Computed values

ordered CdS0.125Se0.5Te0.375 (space group P3m1); PET-OMAD-S (machine-learned potential); bulk elastic modulus: 47 GPa
HgS (space group P63/mmc); PBEsol; V/N: 21.0 Å^3/atom [expt.: HgS (F-43m): volume = 25.05 Å³/atom (diffraction)]
alpha-Ti3C2Si; PET-MAD-S 1.6 (machine-learned potential); V/N: 12.1 Å^3/atom [expt.: volume = 12.06 Å³/atom (diffraction)]
PbScPBr2 (space group P-6m2); LAK (remark: doubtful: it includes the strain energy of another functional's geometry); formation energy per atom: -0.89 eV atom⁻¹
AlAs, (001)-plane biaxial strain: +1.5%; PBEsol0; computed lowest direct band-gap energy E_dir: 2.951 eV [expt.: unstrained AlAs (zincblende, F-43m): smallest direct gap = 3.0 eV]
Al3In2NAs4 (space group Cm); PBE (remark: without LO-TO splitting); maximum zone-center phonon frequency (no LO-TO splitting): 645 cm⁻¹
GaBiSeTe2, 2D slab, fixed BiSbSeTe2 cell; PBE; E_vac − E_CBM: 4.35 eV
ordered SnS0.25Se0.5Te0.25 (space group Pmmm); r²SCAN; arithmetic mean of the Voigt and Reuss shear moduli: 23.23 GPa; E_VRH: 60.84 GPa; Poisson's ratio (Voigt–Reuss–Hill average): 0.309; polycrystalline longitudinal elastic wave velocity vl: 3.756 km s⁻¹; aggregate shear-wave velocity VS: 1.973 km s⁻¹; θD^el: 217.5 K